DFT results

Compound & Symmetry & Method & Remark & Result & lab value \\
\hline
orthorhombic CsPbBr3 & Pnma & rVV10 & it relaxed far from the starting structure & effective isotropic shear modulus μ 6.42 GPa; E$_{iso}$ 17.2 GPa; isotropic Poisson's ratio 0.337; single-crystal elastic constant C11 32.7 GPa; single-crystal elastic constant C12 14.2 GPa; single-crystal elastic constant C13 17.3 GPa & Young's modulus 15.8 GPa \\
inverse spinel MgFe$_{2}$O$_{4}$ & Imma & r2SCAN+U & - & effective isotropic shear modulus μ 83.3 GPa; E$_{iso}$ 217 GPa; isotropic Poisson's ratio 0.303 & MgFe2O4 (alloy, Fd-3m): shear modulus 80.1 GPa (ultrasonics at 300 MPa) \\
Li2GeO3 & Cmc21 & optB86b-vdW & - & effective isotropic shear modulus μ 41.9 GPa; E$_{iso}$ 106 GPa; isotropic Poisson's ratio 0.258; single-crystal elastic constant C11 129 GPa; single-crystal elastic constant C12 46.8 GPa; single-crystal elastic constant C13 47.3 GPa & - \\
rocksalt NaCl & - & rVV10 & - & effective isotropic shear modulus μ 16.6 GPa; E$_{iso}$ 41.7 GPa; isotropic Poisson's ratio 0.260; single-crystal elastic constant C11 62.1 GPa; single-crystal elastic constant C12 12.4 GPa; single-crystal elastic constant C13 12.4 GPa & shear modulus 15 GPa (300 K), Young's modulus 40 GPa (polycrystal, hot forged), Poisson's ratio 0.25 (rock salt), C11 48.7 GPa (single crystal, 300 K), C12 12.4 GPa (rock-salt, single crystal, 298 K) \\
α-Mg3Bi2 & P-3m1 & DFT (PBEsol) & - & effective isotropic shear modulus μ 16.4 GPa; E$_{iso}$ 43.4 GPa; isotropic Poisson's ratio 0.319; single-crystal elastic constant C11 64.1 GPa; single-crystal elastic constant C12 34.5 GPa; single-crystal elastic constant C13 22.7 GPa & shear modulus 13.4 GPa (resonant ultrasound spectroscopy), Young's modulus 36 GPa (by resonant ultrasound spectroscopy) \\
calcite CaCO$_{3}$ & R-3c & r2SCAN0 & - & effective isotropic shear modulus μ 35.3 GPa; E$_{iso}$ 93.0 GPa; isotropic Poisson's ratio 0.319; single-crystal elastic constant C11 166 GPa; single-crystal elastic constant C12 67.1 GPa; single-crystal elastic constant C13 62.1 GPa & shear modulus 32 GPa (295 K, Voigt-Reuss-Hill average of measured elastic constants), Young's modulus 88.3 GPa (polycrystal, 298 K, pressed powder compact, extrapolated to zero porosity, four-point beam flexure), Poisson's ratio 0.31 (calcite), C11 144 GPa (calcite), C12 53.9 GPa (calcite), C13 50.8 GPa (calcite, single crystal) \\
tetragonal WSi$_{2}$ & - & revPBE+D3 & - & effective isotropic shear modulus μ 217 GPa; E$_{iso}$ 504 GPa; isotropic Poisson's ratio 0.159; single-crystal elastic constant C11 466 GPa; single-crystal elastic constant C12 135 GPa; single-crystal elastic constant C13 104 GPa & shear modulus 204 GPa, Young's modulus 468 GPa, Poisson's ratio 0.15 (single crystal, ultrasonic pulse echo at room temperature), C11 442.8 GPa, C12 121.7 GPa, C13 81 GPa \\
rocksalt LaS & Fm-3m & DFT (PBE) & - & effective isotropic shear modulus μ 39.6 GPa; E$_{iso}$ 102 GPa; isotropic Poisson's ratio 0.289; single-crystal elastic constant C11 192 GPa; single-crystal elastic constant C12 25.3 GPa; single-crystal elastic constant C13 25.3 GPa & - \\
TbPO$_{4}$ & I4$_{1}$/amd & BLYP & - & effective isotropic shear modulus μ 58.1 GPa; E$_{iso}$ 151 GPa; isotropic Poisson's ratio 0.302; single-crystal elastic constant C11 230 GPa; single-crystal elastic constant C12 23.7 GPa; single-crystal elastic constant C13 87.6 GPa & - \\
Au & Fm-3m & SCAN & - & effective isotropic shear modulus μ 15.1 GPa; E$_{iso}$ 44.1 GPa; isotropic Poisson's ratio 0.456; single-crystal elastic constant C11 179 GPa; single-crystal elastic constant C12 162 GPa; single-crystal elastic constant C13 162 GPa & shear modulus 27 GPa (fcc), Young's modulus 82.7 GPa (fcc), Poisson's ratio 0.42, C11 186 GPa (single crystal, 298 K, adiabatic), C12 157 GPa (fcc) \\
Mg2Si & Fm-3m & rVV10 & - & effective isotropic shear modulus μ 45.1 GPa; E$_{iso}$ 106 GPa; isotropic Poisson's ratio 0.170; single-crystal elastic constant C11 114 GPa; single-crystal elastic constant C12 22.8 GPa; single-crystal elastic constant C13 22.8 GPa & shear modulus 47.6 GPa (single crystal, isotropic average of measured single-crystal elastic constants), Young's modulus 120 GPa (antifluorite), Poisson's ratio 0.18, C11 121 GPa, C12 22 GPa \\
dwornikite (NiSO$_{4}$·H$_{2}$O) & - & rev-vdW-DF2 & - & effective isotropic shear modulus μ 33.4 GPa; E$_{iso}$ 86.4 GPa; isotropic Poisson's ratio 0.293; single-crystal elastic constant C11 170 GPa; single-crystal elastic constant C12 70.1 GPa; single-crystal elastic constant C13 42.2 GPa & - \\
C15 ZrFe$_{2}$ & - & HSE06 hybrid DFT & - & effective isotropic shear modulus μ 69.5 GPa; E$_{iso}$ 176 GPa; isotropic Poisson's ratio 0.262; single-crystal elastic constant C11 216 GPa; single-crystal elastic constant C12 76.6 GPa; single-crystal elastic constant C13 76.6 GPa & shear modulus 73.9 GPa (polycrystal, sound velocities), Young's modulus 186 GPa (polycrystal, sound velocities), Poisson's ratio 0.26 (polycrystal, derived from the sound-velocity E and G of Okada et al.) \\
hcp Mg & - & LAK & - & effective isotropic shear modulus μ 25.1 GPa; E$_{iso}$ 62.9 GPa; isotropic Poisson's ratio 0.251; single-crystal elastic constant C11 77.7 GPa; single-crystal elastic constant C12 31.2 GPa; single-crystal elastic constant C13 21.3 GPa & shear modulus 17 GPa (298 K, annealed), Young's modulus 44.8 GPa (hcp), Poisson's ratio 0.29 (polycrystal, 295 K), C11 58.6 GPa (single crystal), C12 26.2 GPa (experimental value quoted from the AIP Handbook), C13 20.8 GPa (hcp, single crystal, 298 K) \\
zincblende CuBr & - & MS2 & - & effective isotropic shear modulus μ 11.2 GPa; E$_{iso}$ 31.1 GPa; isotropic Poisson's ratio 0.393; single-crystal elastic constant C11 56.8 GPa; single-crystal elastic constant C12 44.3 GPa; single-crystal elastic constant C13 44.3 GPa & C11 43.5 GPa, C12 34.9 GPa \\
Ca$_{2}$N & R-3m & r2SCAN0 & - & effective isotropic shear modulus μ 15.9 GPa; E$_{iso}$ 41.8 GPa; isotropic Poisson's ratio 0.314; single-crystal elastic constant C11 111 GPa; single-crystal elastic constant C12 31.1 GPa; single-crystal elastic constant C13 4.7 GPa & - \\
beta-Ga$_{2}$O$_{3}$ & C2/m & PBE0 & - & effective isotropic shear modulus μ 79.9 GPa; E$_{iso}$ 209 GPa; isotropic Poisson's ratio 0.309; single-crystal elastic constant C11 247 GPa; single-crystal elastic constant C12 128 GPa; single-crystal elastic constant C13 135 GPa & shear modulus 88 GPa (β, single crystal), Young's modulus 261 GPa (β, single crystal, thin suspended crystal, nanomechanical resonator), Poisson's ratio 0.295 (β, Voigt average from measured single-crystal stiffnesses) \\
B1 BaO & - & PBE+D3 & - & effective isotropic shear modulus μ 36.9 GPa; E$_{iso}$ 94.9 GPa; isotropic Poisson's ratio 0.284; single-crystal elastic constant C11 128 GPa; single-crystal elastic constant C12 46.1 GPa; single-crystal elastic constant C13 46.1 GPa & shear modulus 36.7 GPa (rock salt, 280 K, adiabatic, Hill average of single-crystal constants, ultrasonic pulse), Poisson's ratio 0.282 (rock salt, 280 K, adiabatic, Hill average of single-crystal constants, ultrasonic pulse), C11 125.7 GPa (single crystal, 293 K, ultrasonic), C12 48.1 GPa (single crystal, 293 K, ultrasonic) \\
ZrW2O8 & P213 & rev-vdW-DF2 & - & effective isotropic shear modulus μ 30.0 GPa; E$_{iso}$ 81.4 GPa; isotropic Poisson's ratio 0.355; single-crystal elastic constant C11 145 GPa; single-crystal elastic constant C12 68.0 GPa; single-crystal elastic constant C13 68.0 GPa & C11 127.6 GPa (alpha, cubic, single crystal, 300 K, pulse-echo ultrasound), C12 75.5 GPa (0 K, resonant ultrasound) \\
chalcopyrite CuGaTe$_{2}$ & I-42d & LAK & - & effective isotropic shear modulus μ 28.0 GPa; E$_{iso}$ 70.5 GPa; isotropic Poisson's ratio 0.257; single-crystal elastic constant C11 72.7 GPa; single-crystal elastic constant C12 33.5 GPa; single-crystal elastic constant C13 36.7 GPa & Young's modulus 60.4 GPa (chalcopyrite, ultrasound) \\
dimorphite (As4S3) & Pnma & r2SCANh & - & effective isotropic shear modulus μ 3.10 GPa; E$_{iso}$ 7.89 GPa; isotropic Poisson's ratio 0.274; single-crystal elastic constant C11 10.7 GPa; single-crystal elastic constant C12 4.0 GPa; single-crystal elastic constant C13 4.6 GPa & - \\
spinel MnFe2O4 & Fd-3m & r2SCAN meta-GGA & - & effective isotropic shear modulus μ 62.0 GPa; E$_{iso}$ 166 GPa; isotropic Poisson's ratio 0.338; single-crystal elastic constant C11 226 GPa; single-crystal elastic constant C12 144 GPa; single-crystal elastic constant C13 144 GPa & - \\
B2 TmZn & - & DFT-LDA & - & effective isotropic shear modulus μ 34.8 GPa; E$_{iso}$ 90.8 GPa; isotropic Poisson's ratio 0.306; single-crystal elastic constant C11 105 GPa; single-crystal elastic constant C12 64.6 GPa; single-crystal elastic constant C13 64.6 GPa & shear modulus 38.1 GPa (single crystal, 300 K, Hill average of measured single-crystal elastic constants), Young's modulus 97 GPa (single crystal, 300 K, Hill average of measured single-crystal elastic constants), Poisson's ratio 0.27 (single crystal, 300 K, Hill average of measured single-crystal elastic constants), C11 103.03 GPa (300 K), C12 55.23 GPa (300 K) \\
rock-salt MgS & Fm-3m & PBE+D3 & - & effective isotropic shear modulus μ 58.5 GPa; E$_{iso}$ 141 GPa; isotropic Poisson's ratio 0.209; single-crystal elastic constant C11 163 GPa; single-crystal elastic constant C12 40.1 GPa; single-crystal elastic constant C13 40.1 GPa & - \\
NaI & Fm-3m & BEEF-vdW & - & effective isotropic shear modulus μ 9.57 GPa; E$_{iso}$ 23.9 GPa; isotropic Poisson's ratio 0.250; single-crystal elastic constant C11 32.4 GPa; single-crystal elastic constant C12 7.7 GPa; single-crystal elastic constant C13 7.7 GPa & shear modulus 8.5 GPa (cubic, 293 K, polycrystal average from single-crystal data), Young's modulus 21.85 GPa (NaCl structure, polycrystal, 298 K, Voigt-Reuss-Hill average of single-crystal constants, from single-crystal elastic constants), Poisson's ratio 0.27 (cubic, polycrystal, 293 K), C11 30.07 GPa (cubic, single crystal, 300 K), C12 8.8 GPa (NaCl structure, single crystal, 298 K, adiabatic, ultrasonic) \\
monticellite (CaMgSiO4) & Pnma & DFT (PBEsol) & - & effective isotropic shear modulus μ 56.1 GPa; E$_{iso}$ 143 GPa; isotropic Poisson's ratio 0.276; single-crystal elastic constant C11 150 GPa; single-crystal elastic constant C12 76.7 GPa; single-crystal elastic constant C13 60.5 GPa & shear modulus 55.2 GPa (monticellite (olivine), single crystal, 298 K, isotropic average) \\
FeCr$_{2}$O$_{4}$ & Fd-3m & r2SCAN+D3 & D3 may have made this false & effective isotropic shear modulus μ 63.5 GPa; E$_{iso}$ 172 GPa; isotropic Poisson's ratio 0.356; single-crystal elastic constant C11 259 GPa; single-crystal elastic constant C12 169 GPa; single-crystal elastic constant C13 169 GPa & shear modulus 104.9 GPa (chromite, spinel, single crystal, 298 K), C11 322 GPa (chromite, spinel, single crystal, 298 K), C12 143.7 GPa (chromite, single crystal, 298 K) \\
bcc Cr & - & LAK & - & effective isotropic shear modulus μ 139 GPa; E$_{iso}$ 310 GPa; isotropic Poisson's ratio 0.116; single-crystal elastic constant C11 348 GPa; single-crystal elastic constant C12 28.2 GPa; single-crystal elastic constant C13 28.2 GPa & shear modulus 115 GPa (handbook value), Young's modulus 280 GPa (293 K), Poisson's ratio 0.21 (bcc), C11 339.8 GPa (bcc, 298 K), C12 67.8 GPa (single crystal, 293 K) \\
rock-salt SnTe & Fm-3m & PBE+D3 & - & effective isotropic shear modulus μ 30.7 GPa; E$_{iso}$ 75.2 GPa; isotropic Poisson's ratio 0.226; single-crystal elastic constant C11 138 GPa; single-crystal elastic constant C12 -0.3 GPa; single-crystal elastic constant C13 -0.3 GPa & shear modulus 20.8 GPa (isotropic average of measured elastic constants), Young's modulus 51.2 GPa (ultrasonic pulse echo), Poisson's ratio 0.267 (isotropic average of measured elastic constants), C11 112.5 GPa (298 K), C12 2.1 GPa (cubic, 293 K) \\
Sr(NO$_{3}$)$_{2}$ & Pa-3 & HSEsol & - & effective isotropic shear modulus μ 13.4 GPa; E$_{iso}$ 35.8 GPa; isotropic Poisson's ratio 0.334; single-crystal elastic constant C11 47.2 GPa; single-crystal elastic constant C12 30.4 GPa; single-crystal elastic constant C13 30.4 GPa & shear modulus 13.8 GPa (298 K, Hill average of single-crystal elastic constants), Young's modulus 30.9 GPa (293 K, Hill average of single-crystal elastic constants), Poisson's ratio 0.347 (293 K, Hill average of single-crystal elastic constants), C11 42.5 GPa (at 293 K), C12 29.21 GPa (cubic, single crystal, 293 K) \\
alunite (KAl$_{3}$(SO$_{4}$)$_{2}$(OH)$_{6}$) & - & AM05 & - & effective isotropic shear modulus μ 46.0 GPa; E$_{iso}$ 107 GPa; isotropic Poisson's ratio 0.167; single-crystal elastic constant C11 172 GPa; single-crystal elastic constant C12 40.1 GPa; single-crystal elastic constant C13 17.6 GPa & - \\
fcc Pb & - & r2SCAN+D3 & - & effective isotropic shear modulus μ 11.7 GPa; E$_{iso}$ 32.4 GPa; isotropic Poisson's ratio 0.386; single-crystal elastic constant C11 54.7 GPa; single-crystal elastic constant C12 43.5 GPa; single-crystal elastic constant C13 43.5 GPa & shear modulus 5.5 GPa (fcc), Young's modulus 16 GPa (fcc, 298 K), Poisson's ratio 0.43 (298 K), C11 48.5 GPa (single crystal), C12 40.9 GPa (single crystal) \\